Calculated properties

Measurements on unstrained BiCuSCl2 (Cmcm) find a volume of 21.81 Å³/atom (diffraction).
Q: What does GGA-PBEsol give for orthorhombic BiCuSCl2 in Cmcm (-1% uniaxial strain parallel to [010]) (remark: doubtful: it relaxed to a cell whose proportions differ from the given one's by over 8%)?
A: The volume is 21 Å³/atom.

Task: estimate the GGA-PBEsol result for trigonal C5Si3 in P3m1 (at 2 gigapascals).
Answer: volume 9 Å³/atom

Q: What does GGA-PBEsol give for tetragonal InLiO (indium lithium oxide) in P4/mmm?
A: The E_form is -1.2 eV atom⁻¹.

Task: estimate the GGA-PBEsol result for ScCd4 in I4/m.
Answer: lattice parameter a 6.713 Å, lattice parameter c 4.559 Å, D_calc 7.996 g/cm3, mean NN distance 2.935 Å, minimum first-shell distance around Sc 3.082 Å and largest Sc–ligand distance in the first coordination shell 3.135 Å